Relaxed structures from a DFT study of Cu on Cd's site in CdTe (F-43m)

They can include metastable forms and reference structures, such as a clean host or a free molecule. Learned potentials proposed many of the starting structures, and made any amorphous part.

A periodic cell (Cd26CuTe27, net moment 1 μB), relaxed in DD-RSH-CAM:
54
Lattice="9.7754 0 -9.7754 0 9.7754 -9.7754 9.7754 9.7754 0" pbc="T T T"
Te 11.318 11.338 -18.002
Te 18.018 17.967 -18.009
Te 14.662 14.672 -17.926
Cd 13.008 9.807 -16.313
Cd 16.29 13.049 -16.291
Cd 13.051 16.318 -16.277
Te 11.411 8.14 -14.662
Te 8.159 11.396 -14.665
Te 14.663 11.402 -14.662
Te 11.406 14.672 -14.662
Te 17.919 14.672 -14.663
Te 14.662 17.963 -14.662
Cd 9.767 3.266 -13.022
Cd 9.78 9.771 -13.029
Cd 16.32 9.804 -13.01
Cd 6.508 13.015 -13.039
Cd 13.038 13.049 -13.031
Cd 9.766 16.304 -13.011
Cd 16.276 16.317 -13.045
Te 11.406 4.892 -11.408
Te 8.143 8.138 -11.405
Te 14.669 8.142 -11.41
Te 4.882 11.394 -11.39
Te 11.41 11.394 -11.408
Te 8.142 14.628 -11.409
Te 14.661 14.674 -11.4
Te 18.004 11.343 -11.329
Te 11.312 17.968 -11.314
Cd 6.533 3.261 -9.785
Cd 13.016 3.262 -9.763
Cd 3.236 6.534 -9.757
Cd 9.775 6.523 -9.775
Cd 6.519 9.771 -9.77
Cd 13.033 9.769 -9.777
Cd 9.778 13.022 -9.771
Cu 9.773 19.528 -9.777
Te 14.668 11.393 -8.159
Te 8.143 4.891 -8.145
Te 4.884 8.144 -8.138
Te 11.404 8.137 -8.146
Te 8.141 11.394 -8.14
Te 11.411 14.628 -8.137
Cd 6.56 0.011 -6.554
Cd 3.272 3.238 -6.505
Cd 9.786 3.265 -6.529
Cd 0.016 6.529 -6.532
Cd 6.51 6.52 -6.509
Cd 9.773 9.769 -6.518
Te 4.889 4.867 -4.886
Te 8.142 8.139 -4.885
Te 11.391 11.394 -4.886
Cd 3.27 6.52 -3.262
Cd 3.218 0.012 -3.217
Cd 6.544 6.532 -0.01
